Calculated properties

Formula & Symmetry & System & Method & Calculated band gap [eV] & experiment \\
\hline
Cu$_2$GeO$_3$ & Cc, no. 9 & - & HSE06 & 1.5 & - \\
TaW$_3$Se$_8$ & P$\bar{6}$m2, no. 187 & ε = +2% along [11$\bar{2}$0], all other strain components zero & HSE06+D3(BJ) & 0.0 & - \\
In2Ga3N5 & Cm & - & HSE06 & 1.7 & In2Ga3N5 (alloy, P63mc): band gap 2.05 eV (film, optical transmission) \\
Au$_2$ZnGa$_3$ & P4$_2$/mcm, no. 132 & - & optB88-vdW & 0.0 & - \\
Mg$_4$Rh$_2$IrAu & R$\bar{3}$m, no. 166 & - & HSE06 & 0.0 & - \\
ramsdellite titanium(IV) oxide & - & (100)-plane biaxial strain: +2% & PBEsol & 2.5 & unstrained TiO2 (phase not stated): band gap 3.0 eV (bulk) \\
1T-Nb$_2$CS$_2$ & P$\bar{3}$m1, no. 164 & 1 GPa & BEEF-vdW & 0.0 & Nb2CS2 (MXene) at ambient pressure: band gap 0 eV (a metal, no gap) \\
Co$_4$FePtNi$_{12}$ & P$\bar{1}$, no. 2 & +2% axial strain in the [100] direction & HSE12 & 0.0 & - \\